Relaxed structures from a DFT study of Ni on Al's site in MgAl2O4 (Fd-3m)

They can include metastable forms and reference structures, such as a clean host or a free molecule. Learned potentials proposed many of the starting structures, and made any amorphous part.

A periodic cell (Al23Mg12NiO48, charge +1), relaxed in HSE06 with forces of up to 0.11 eV/Å left:
84
Lattice="-8.0847 -4.0424 4.0424 -4.0424 4.0424 8.0847 -4.0424 8.0847 -4.0424" pbc="T T T"
Al -4.037 6.083 -2.002
O -5.937 6.178 -1.903
O -9.999 3.93 -0.099
O -4.144 6.169 -0.111
O -5.942 7.979 -0.104
Al -2.016 2.024 0.009
Al -8.08 4.047 0.007
Al -6.059 6.069 0.006
O -3.925 1.918 0.112
O -6.174 4.158 0.115
O -7.974 5.968 0.121
Mg -7.058 1.013 1.018
Mg -11.111 5.073 1.016
Mg -7.051 9.117 1.01
O -3.923 0.115 1.913
O -10.22 1.906 1.907
O -2.127 1.915 1.915
O -7.975 4.165 1.926
O -6.179 5.958 1.916
Al -10.086 0.004 2.042
Al -2.019 0.01 2.024
Al -4.037 2.026 2.027
Al -6.056 4.042 2.03
Al -8.079 6.055 2.012
O -8.197 -0.102 2.128
O -5.948 2.137 2.138
O -12.226 3.93 2.128
O -4.151 3.937 2.14
O -9.981 6.189 2.147
O -8.18 7.987 2.18
Mg -5.049 -1.002 3.026
Mg -9.09 3.022 3.038
Mg -5.042 7.062 3.02
O -8.192 -1.896 3.936
O -10 -0.102 3.93
O -4.149 2.134 3.941
O -5.953 3.939 3.94
O -8.183 6.224 3.945
O -9.946 7.987 3.948
Al -8.08 0.004 4.048
Al -6.057 2.029 4.044
Al -12.121 4.047 4.047
Al -4.039 4.047 4.048
Al -10.115 6.054 4.048
Ni -8.08 8.091 4.045
O -6.214 8.192 4.149
O -6.159 0.112 4.166
O -7.967 1.905 4.161
O -10.202 4.164 4.153
O -12.006 5.968 4.154
O -7.976 9.956 4.151
Mg -11.11 1.012 5.069
Mg -7.052 5.057 5.075
Mg -11.117 9.117 5.077
O -10.212 5.958 5.948
O -7.979 8.192 5.912
O -7.961 0.112 5.969
O -6.169 1.903 5.959
O -12.012 4.158 5.953
O -3.93 4.155 5.963
Al -6.073 0.007 6.055
Al -8.084 2.029 6.071
Al -10.097 4.042 6.072
Al -12.122 6.069 6.069
O -9.99 2.137 6.179
O -8.187 3.94 6.174
O -14.031 6.179 6.19
O -5.948 6.191 6.18
O -12.231 7.979 6.186
Mg -9.101 -1.002 7.078
Mg -5.065 3.038 7.063
Mg -9.108 7.062 7.085
O -8.186 2.134 7.979
O -9.988 3.938 7.977
O -12.238 6.169 7.984
Al -10.1 2.026 8.09
Al -8.079 4.047 8.089
Al -14.129 6.083 8.09
O -10.215 0.115 8.204
O -12.015 1.918 8.202
O -6.164 4.155 8.198
O -10.212 1.916 10.001
Al -10.104 0.01 10.109
Al -12.118 2.024 10.111

A periodic cell (Al23Mg12NiO48, net moment 3 μB), relaxed in HSE06 with forces of up to 0.13 eV/Å left:
84
Lattice="-8.0847 -4.0424 4.0424 -4.0424 4.0424 8.0847 -4.0424 8.0847 -4.0424" pbc="T T T"
Al -4.036 6.078 -2.008
Al -6.063 8.082 -2.022
O -5.951 6.172 -1.911
O -9.987 3.938 -0.115
O -4.155 6.179 -0.101
O -5.957 7.971 -0.111
Al -2.019 2.021 -0.003
Al -8.078 4.041 -0.006
Al -6.064 6.061 -0.001
O -3.93 1.907 0.111
O -6.169 4.151 0.107
O -7.973 5.946 0.096
Mg -7.073 1.01 1.01
Mg -11.121 5.043 1.003
Mg -7.068 9.1 1.006
O -3.931 0.108 1.909
O -10.21 1.921 1.919
O -2.134 1.908 1.908
O -7.971 4.142 1.903
O -6.175 5.952 1.909
Al -10.092 0.008 2.032
Al -4.043 2.02 2.02
Al -6.063 4.042 2.018
Al -8.09 6.045 2.003
O -8.187 -0.11 2.136
O -5.951 2.131 2.131
O -12.24 3.939 2.138
O -4.153 3.931 2.13
O -10.001 6.16 2.12
O -8.215 7.95 2.066
Mg -5.055 -1.012 3.028
Mg -9.089 3.037 3.037
Mg -5.048 7.065 3.026
O -8.196 -1.916 3.929
O -9.991 -0.111 3.937
O -4.153 2.13 3.93
O -5.951 3.929 3.93
O -8.221 6.105 3.905
O -10.061 7.95 3.91
Al -8.085 -0.002 4.04
Al -6.064 2.019 4.041
Al -12.132 4.042 4.046
Al -4.041 4.04 4.039
Al -10.121 6.048 4.034
Ni -8.084 8.083 4.041
O -6.179 0.108 4.145
O -7.972 1.912 4.154
O -10.223 4.143 4.154
O -12.028 5.945 4.152
O -6.108 8.215 4.171
O -7.949 10.061 4.176
Mg -11.115 1.01 5.053
Mg -7.07 5.047 5.055
Mg -11.12 9.101 5.057
O -7.981 0.107 5.945
O -3.931 4.152 5.95
O -10.218 5.952 5.948
O -6.173 1.904 5.953
O -12.018 4.151 5.955
O -7.954 8.215 6.016
Al -6.076 -0.012 6.05
Al -8.084 2.019 6.062
Al -10.108 4.041 6.062
Al -12.126 6.062 6.062
Al -14.146 8.082 6.062
O -9.994 2.131 6.173
O -8.196 3.93 6.173
O -14.035 6.172 6.176
O -5.954 6.177 6.17
O -12.236 7.972 6.169
Mg -9.097 -1.013 7.071
Mg -5.057 3.035 7.068
Mg -9.1 7.064 7.076
O -8.196 2.13 7.972
O -9.996 3.931 7.973
O -12.226 6.18 7.971
Al -10.105 2.02 8.082
Al -8.086 4.04 8.083
Al -14.134 6.075 8.09
O -10.216 0.109 8.194
O -12.014 1.907 8.196
O -6.176 4.153 8.193
O -10.218 1.907 9.992
Al -12.128 2.02 10.106

A periodic cell (Al23Mg12NiO48, net moment 1 μB), relaxed in HSE06:
84
Lattice="-8.0847 -4.0424 4.0424 -4.0424 4.0424 8.0847 -4.0424 8.0847 -4.0424" pbc="T T T"
Al -2.034 4.052 -2.004
Al -4.037 6.08 -2.018
O -5.95 6.181 -1.909
O -9.986 3.948 -0.121
O -4.155 6.18 -0.104
O -5.955 7.977 -0.107
Al -2.023 2.02 0.001
Al -8.081 4.038 -0.008
Al -6.063 6.062 -0.002
O -3.932 1.909 0.11
O -6.172 4.146 0.104
O -7.971 5.943 0.101
Mg -7.074 1.01 1.008
Mg -11.125 5.048 1.002
Mg -7.073 9.1 1.01
O -3.93 0.109 1.911
O -10.203 1.917 1.914
O -2.132 1.912 1.911
O -7.972 4.135 1.895
O -6.176 5.942 1.905
Al -2.02 0.003 2.023
Al -4.042 2.019 2.019
Al -6.064 4.036 2.016
Al -8.09 6.044 2.016
Al -10.093 8.071 2.001
O -8.207 -0.108 2.121
O -5.952 2.127 2.129
O -12.239 3.947 2.144
O -4.154 3.93 2.129
O -10.009 6.164 2.125
O -8.206 7.944 2.074
Mg -5.048 -1.017 3.028
Mg -9.086 3.034 3.037
Mg -5.07 7.067 3.022
O -8.198 -1.91 3.923
O -9.991 -0.11 3.942
O -4.153 2.13 3.929
O -5.953 3.926 3.93
O -8.215 6.075 3.902
O -9.955 7.965 3.932
Al -8.084 -0.002 4.041
Al -6.062 2.018 4.038
Al -12.131 4.042 4.047
Al -4.045 4.042 4.037
Al -10.091 6.033 4.037
Ni -8.084 8.083 4.041
O -6.177 0.106 4.139
O -6.214 8.201 4.149
O -7.971 1.907 4.158
O -10.225 4.133 4.161
O -12.008 5.958 4.155
O -7.953 10.091 4.18
Mg -11.12 1.013 5.054
Mg -7.069 5.042 5.058
Mg -11.099 9.099 5.059
O -3.935 4.158 5.945
O -7.962 0.104 5.961
O -6.165 1.9 5.951
O -12.023 4.152 5.96
O -10.213 5.944 5.952
O -7.963 8.222 6.008
Al -8.078 2.015 6.067
Al -10.106 4.034 6.067
Al -12.127 6.062 6.062
O -9.991 2.125 6.178
O -8.191 3.923 6.179
O -14.041 6.179 6.171
O -5.961 6.181 6.173
O -12.23 7.971 6.163
Mg -9.095 -1.014 7.074
Mg -5.057 3.039 7.067
Mg -9.097 7.066 7.072
O -8.189 2.124 7.978
O -9.992 3.928 7.976
O -12.245 6.165 7.969
Al -10.106 2.019 8.083
Al -8.082 4.04 8.087
Al -14.162 6.091 8.087
O -10.219 0.111 8.191
O -12.023 1.915 8.188
O -6.174 4.155 8.194
O -10.22 1.914 9.989
Al -10.105 0.005 10.099
Al -12.133 2.023 10.099

A periodic cell (Al23Mg12NiO48, charge +1), relaxed in DD-RSH-CAM with forces of up to 0.26 eV/Å left:
84
Lattice="-8.0847 -4.0424 4.0424 -4.0424 4.0424 8.0847 -4.0424 8.0847 -4.0424" pbc="T T T"
Al -4.044 6.079 -2.007
O -5.938 6.182 -1.902
O -9.997 3.925 -0.101
O -4.145 6.171 -0.119
O -5.938 7.975 -0.109
Al -2.018 2.026 0.008
Al -8.08 4.048 0.006
Al -6.058 6.068 0.005
O -3.923 1.915 0.116
O -6.179 4.161 0.12
O -7.971 5.968 0.128
Mg -7.058 1.013 1.016
Mg -11.109 5.075 1.018
Mg -7.051 9.116 1.009
O -3.921 0.119 1.909
O -10.23 1.895 1.899
O -2.129 1.913 1.911
O -7.973 4.169 1.923
O -6.179 5.956 1.912
Al -10.089 -0.004 2.038
Al -2.019 0.011 2.022
Al -4.037 2.027 2.027
Al -6.055 4.042 2.031
Al -8.073 6.057 2.016
O -8.203 -0.102 2.128
O -5.945 2.14 2.141
O -12.228 3.925 2.13
O -4.154 3.935 2.144
O -9.971 6.198 2.155
O -8.176 7.992 2.206
Mg -5.049 -1.002 3.025
Mg -9.092 3.019 3.036
Mg -5.039 7.062 3.02
O -8.194 -1.892 3.933
O -9.999 -0.102 3.925
O -4.152 2.137 3.939
O -5.949 3.935 3.937
O -8.177 6.244 3.949
Al -8.08 0.005 4.047
Al -6.057 2.027 4.044
Al -12.121 4.048 4.047
O -9.924 7.993 3.951
Al -4.038 4.048 4.05
Al -10.11 6.058 4.054
Ni -8.08 8.088 4.054
O -6.234 8.187 4.143
O -7.983 9.934 4.144
O -6.16 0.113 4.171
O -7.964 1.901 4.163
O -10.204 4.17 4.154
O -11.998 5.967 4.157
Mg -11.111 1.012 5.07
Mg -7.052 5.054 5.075
Mg -11.119 9.117 5.076
O -12.007 4.161 5.949
O -10.215 5.955 5.947
O -7.983 8.188 5.897
O -7.956 0.113 5.966
O -6.171 1.902 5.956
O -3.927 4.16 5.961
Al -6.071 0.012 6.057
Al -8.082 2.027 6.071
Al -10.096 4.042 6.072
Al -12.122 6.068 6.069
O -9.986 2.139 6.182
O -8.19 3.934 6.177
O -14.029 6.181 6.191
O -5.946 6.19 6.181
O -12.237 7.976 6.189
Mg -9.101 -1.002 7.079
Mg -5.065 3.041 7.062
Mg -9.109 7.062 7.088
O -8.189 2.137 7.976
O -9.984 3.934 7.974
O -12.247 6.172 7.982
Al -10.1 2.027 8.09
Al -8.078 4.047 8.088
Al -14.134 6.079 8.085
O -10.217 0.119 8.207
O -12.011 1.915 8.205
O -6.167 4.161 8.201
O -10.216 1.913 9.998
Al -10.106 0.01 10.109
Al -12.12 2.026 10.11

A periodic cell (Al23Mg12NiO48, net moment 1 μB), relaxed in DD-RSH-CAM:
84
Lattice="-8.0847 -4.0424 4.0424 -4.0424 4.0424 8.0847 -4.0424 8.0847 -4.0424" pbc="T T T"
Al -4.034 6.057 -2.017
O -5.946 6.166 -1.914
O -9.991 3.916 -0.11
O -4.155 6.171 -0.115
O -5.957 7.963 -0.118
Al -2.021 2.019 -0.004
Al -8.08 4.043 -0.003
Al -6.063 6.062 -0.002
O -3.93 1.907 0.108
O -6.171 4.161 0.115
O -7.971 5.951 0.113
Mg -7.072 1.007 1.011
Mg -11.118 5.041 1.005
Mg -7.068 9.096 1.013
O -3.932 0.11 1.904
O -10.217 1.917 1.917
O -2.136 1.903 1.904
O -7.967 4.165 1.912
O -6.181 5.956 1.91
Al -2.024 -0.006 2.016
Al -4.041 2.019 2.019
Al -6.061 4.045 2.024
Al -8.092 6.067 2.015
O -5.947 2.136 2.136
O -12.244 3.917 2.127
O -4.153 3.928 2.136
O -9.994 6.164 2.122
O -8.214 7.972 2.14
O -8.175 -0.119 2.152
Mg -5.058 -1.008 3.033
Mg -9.093 3.04 3.033
Mg -5.032 7.067 3.03
O -8.2 -1.915 3.931
O -9.993 -0.117 3.918
O -4.156 2.133 3.931
O -5.949 3.931 3.931
O -8.21 6.206 3.931
O -10.12 7.942 3.895
Al -8.085 -0.001 4.041
Al -6.065 2.019 4.045
Al -12.132 4.037 4.042
Al -4.038 4.039 4.045
Al -10.139 6.077 4.033
Ni -8.081 8.083 4.039
O -7.97 1.912 4.15
O -10.221 4.165 4.148
O -6.177 0.112 4.163
O -12.037 5.93 4.152
O -6.045 8.224 4.187
O -7.96 9.96 4.152
Mg -11.111 1.004 5.049
Mg -7.069 5.062 5.055
Mg -11.137 9.098 5.051
O -7.994 0.115 5.93
O -12.007 4.152 5.945
O -10.226 5.955 5.941
O -7.956 8.195 5.941
O -6.187 1.906 5.951
O -3.925 4.146 5.956
Al -6.092 -0.005 6.072
Al -8.092 2.023 6.055
Al -10.106 4.046 6.056
Al -12.127 6.061 6.062
Al -14.147 8.078 6.067
O -9.995 2.138 6.172
O -8.201 3.935 6.169
O -14.028 6.169 6.182
O -5.939 6.175 6.174
O -12.246 7.971 6.179
Mg -9.096 -1.011 7.071
Mg -5.057 3.019 7.069
Mg -9.101 7.07 7.068
O -8.206 2.141 7.963
O -9.994 3.93 7.966
O -12.216 6.193 7.972
Al -10.106 2.019 8.083
Al -8.087 4.043 8.079
Al -14.114 6.045 8.091
O -10.217 0.108 8.2
O -12.005 1.898 8.202
O -6.177 4.149 8.194
O -10.215 1.901 9.995
Al -12.119 2.015 10.11
Al -14.12 4.043 10.093

A periodic cell (Al23Mg12NiO48, net moment 3 μB), relaxed in DD-RSH-CAM with forces of up to 0.12 eV/Å left:
84
Lattice="-8.0847 -4.0424 4.0424 -4.0424 4.0424 8.0847 -4.0424 8.0847 -4.0424" pbc="T T T"
Al -4.03 6.076 -2.008
Al -6.063 8.082 -2.022
O -5.943 6.174 -1.91
O -9.982 3.932 -0.119
O -4.159 6.185 -0.108
O -5.953 7.966 -0.114
Al -2.018 2.021 -0.002
Al -8.078 4.04 -0.007
Al -6.064 6.061 -0.001
O -3.926 1.903 0.114
O -6.173 4.155 0.111
O -7.969 5.941 0.103
Mg -7.073 1.01 1.011
Mg -11.123 5.038 1.002
Mg -7.071 9.097 1.004
O -3.928 0.111 1.905
O -10.21 1.919 1.919
O -2.138 1.904 1.904
O -7.967 4.15 1.899
O -6.183 5.95 1.908
Al -10.092 0.008 2.032
Al -4.043 2.02 2.02
Al -6.063 4.041 2.018
Al -8.096 6.047 2.003
O -8.191 -0.113 2.14
O -5.948 2.134 2.134
O -12.244 3.93 2.142
O -4.156 3.929 2.133
O -10.001 6.162 2.121
O -8.218 7.953 2.085
Mg -5.054 -1.013 3.03
Mg -9.088 3.042 3.038
Mg -5.047 7.068 3.029
O -8.198 -1.915 3.926
O -9.986 -0.115 3.933
O -4.156 2.133 3.927
O -5.948 3.926 3.926
O -8.22 6.127 3.91
O -10.04 7.948 3.906
Al -8.085 -0.003 4.04
Al -6.064 2.019 4.04
Al -12.132 4.042 4.047
Al -4.041 4.039 4.039
Al -10.122 6.049 4.031
Ni -8.084 8.083 4.041
O -6.184 0.112 4.149
O -7.969 1.91 4.158
O -10.228 4.149 4.159
O -12.024 5.941 4.155
O -6.129 8.218 4.176
O -7.95 10.039 4.17
Mg -11.117 1.01 5.05
Mg -7.073 5.046 5.053
Mg -11.121 9.098 5.054
O -7.977 0.11 5.94
O -6.176 1.902 5.95
O -3.927 4.155 5.947
O -10.22 5.95 5.944
Al -6.076 -0.012 6.049
O -12.015 4.156 5.953
O -7.95 8.212 5.996
Al -8.084 2.019 6.062
Al -10.108 4.04 6.063
Al -12.126 6.062 6.062
Al -14.145 8.082 6.061
O -9.99 2.133 6.176
O -8.2 3.927 6.176
O -14.032 6.173 6.181
O -5.951 6.179 6.173
O -12.239 7.967 6.172
Mg -9.097 -1.013 7.07
Mg -5.055 3.036 7.07
Mg -9.096 7.068 7.078
O -8.2 2.133 7.97
O -9.993 3.928 7.97
O -12.23 6.184 7.968
Al -10.105 2.02 8.082
Al -8.087 4.04 8.083
Al -14.133 6.075 8.094
O -10.219 0.112 8.197
O -12.01 1.904 8.198
O -6.18 4.156 8.197
O -10.222 1.905 9.989
Al -12.128 2.02 10.106

A periodic cell (Al23Mg12NiO48, atomic moments summing to 1 μB), relaxed in r2SCAN:
84
Lattice="-8.0847 -4.0424 4.0424 -4.0424 4.0424 8.0847 -4.0424 8.0847 -4.0424" pbc="T T T"
Al -2.037 4.047 -1.987
Al -4.034 6.052 -1.991
Al -6.061 8.08 -2.018
O -5.946 6.171 -1.905
O -9.999 3.929 -0.115
O -4.153 6.192 -0.085
O -5.953 7.978 -0.111
Al -2.018 2.016 0.006
Al -8.084 4.038 -0.006
Al -6.066 6.063 0.001
O -3.929 1.902 0.117
O -6.178 4.145 0.112
O -7.978 5.933 0.084
Mg -7.077 1.005 1.017
Mg -11.123 5.041 1.009
Mg -7.073 9.104 0.997
O -3.931 0.105 1.912
O -10.201 1.921 1.916
O -2.13 1.907 1.914
O -7.98 4.157 1.908
O -6.182 5.954 1.907
Al -4.044 2.02 2.022
Al -6.069 4.043 2.018
Al -8.095 6.073 1.99
O -8.228 7.941 1.995
O -8.208 -0.112 2.126
O -5.959 2.133 2.128
O -12.235 3.925 2.136
O -4.156 3.935 2.13
O -10.013 6.162 2.128
Mg -5.054 -1.011 3.03
Mg -9.091 3.041 3.035
Mg -5.065 7.068 3.024
O -8.192 -1.917 3.93
O -4.159 2.138 3.927
O -5.961 3.938 3.93
O -8.205 6.158 3.909
O -9.992 7.971 3.915
O -9.98 -0.115 3.96
Al -8.086 -0.002 4.043
Al -6.07 2.024 4.036
Al -4.049 4.043 4.039
Al -10.111 6.057 4.033
Ni -8.086 8.084 4.043
O -6.192 0.112 4.125
Al -12.13 4.045 4.05
O -7.98 1.915 4.155
O -10.214 4.154 4.159
O -12.019 5.961 4.154
O -6.182 8.195 4.17
O -7.969 10.009 4.174
Mg -11.118 1.01 5.054
Mg -7.072 5.059 5.06
Mg -11.107 9.099 5.062
O -6.17 1.908 5.945
O -10.213 5.957 5.949
Al -6.051 -0.006 6.029
O -7.965 0.109 5.959
O -3.937 4.15 5.953
O -12.02 4.156 5.962
Al -8.081 2.018 6.065
Al -10.105 4.044 6.068
Al -12.129 6.062 6.064
O -7.945 8.226 6.091
O -9.994 2.132 6.177
O -8.193 3.933 6.174
O -14.045 6.168 6.18
O -5.96 6.174 6.182
O -12.237 7.968 6.165
Mg -9.097 -1.008 7.069
Mg -5.058 3.024 7.068
Mg -9.099 7.063 7.089
O -8.191 2.125 7.977
O -9.994 3.931 7.979
O -12.238 6.163 7.973
Al -10.107 2.02 8.085
Al -8.082 4.039 8.087
Al -14.147 6.068 8.095
O -10.221 0.109 8.191
O -12.023 1.914 8.194
O -6.169 4.145 8.197
O -10.219 1.908 9.992
Al -10.109 -0.004 10.102
Al -12.134 2.021 10.106
